Computed values

8H-silicon carbide | DFT-PBEsol (remark: without LO-TO splitting) | highest phonon wavenumber at q = 0 (without LO–TO splitting): 941 cm-1; vs measured: SiC (3C (zinc blende), F-43m): highest zone-centre phonon = 797.5 cm⁻¹ (292 K, FTIR reflectance)
CaRuIrAs2 (I-4m2) | PET-OMAD-S (machine-learned potential) | formation energy per atom: -0.60 eV/atom
Ti$_{3}$Au$_{2}$NiGaAl$_{2}$ (No. 38) | DFT-PBEsol | calculated energy band gap: 0.00 eV
Hf$_{2}$Zr$_{2}$CN$_{3}$ (No. 25), on the lattice of Hf2Ti2CN3 | DFT-PBEsol | near-Fermi-level density of states (DOS, window half-width ≈ 0.2 eV): 0.272 states/eV per atom
Mg$_{4}$Al (No. 71) | DFT-r2SCAN | formation energy per atom: 0.03 eV/atom
Na2HfSeO6 (R-3) | DFT-r2SCAN | atomic volume: 10.9 Å^3/atom
VRuCuZn (No. 216) | DFT-HSE06 (remark: doubtful) | lowest zone-centre optic mode frequency (negative when imaginary): 152.7 cm-1
WMoN (No. 129) | r²SCAN+SOC | near-Fermi-level density of states (DOS, window half-width ≈ 0.2 eV): 0.405 states/eV per atom
ordered Hf$_{0.5}$Zr$_{0.5}$O$_{2}$ (No. 65) | DFT-PBEsol | calculated energy band gap: 3.61 eV
BaSr3Au4Sb4 (C2/m) | MS-B86bl (remark: doubtful: it includes the strain energy of another functional's geometry) | formation energy per atom: -0.96 eV/atom
Mg$_{2}$Ga$_{2}$PN (No. 74) | DFT-HSE06 | formation energy per atom: -0.30 eV/atom
KSnH (No. 40), -1% biaxial strain in the (001) plane | DFT-PBEsol | lowest zone-centre optic mode frequency (negative when imaginary): 38.58 cm-1
WAlO$_{4}$ (No. 12), +4.5% shear strain between [100] and [010] | DFT-PBEsol | calculated smallest direct gap: 1.119 eV
Sr$_{3}$Ca$_{3}$GeO$_{8}$ (No. 12) | r²SCAN+D3(BJ) | atomic volume: 15.2 Å^3/atom
fluorite-type platinum dialuminide (No. 225) | WC | near-Fermi-level density of states (DOS, window half-width ≈ 0.4 eV): 0.398 states/eV per atom
CsSr$_{2}$O$_{6}$I (No. 146) | DFT-PBEsol | bulk modulus B: 61 GPa
ordered In$_{0.5}$Al$_{0.5}$N (No. 160) | DFT-HSE06 | calculated smallest direct gap: 1.669 eV; vs measured: In0.5Al0.5N (alloy, wurtzite, P63mc): optical gap = 2.56 eV (film, sputtered on sapphire, degenerate n-type 10^20-10^21 cm-3, Burstein-Moss shifted)
NbRhGe (No. 216) | DFT-HSE06 | effective mass of electrons: 0.24 m₀
HgSnCl$_{6}$ (No. 148) | DFT-r2SCAN | lattice parameter a: 6.362 Å | lattice parameter c: 17.50 Å | crystallographic density D$_{x}$: 4.319 g/cm3 | avg. NN distance r$_{NN}$: 2.490 Å
AlNi (No. 166) | DFT-r2SCAN (remark: without LO-TO splitting) | highest phonon wavenumber at q = 0 (without LO–TO splitting): 357 cm-1
NbO2 (P63/mmc) | HSE06+D3(BJ) | calculated energy band gap: 0.00 eV; vs measured: NbO2 (I41/a): band gap = 0.88 eV
RuSn$_{2}$ (No. 140), -2% biaxial strain in the (110) plane | DFT-r2SCAN | out-of-plane strain normal to (110): 1.502 %
antiperovskite tetracobalt nitride, +2% uniaxial strain along [111], other dimensions held | DFT-PBEsol | net spin moment: 1.25 μB per atom
Ba$_{2}$AgAu$_{4}$Sb$_{3}$ (No. 115) | DFT (LDA) | near-Fermi-level density of states (DOS, window half-width ≈ 0.2 eV): 0.288 states/eV per atom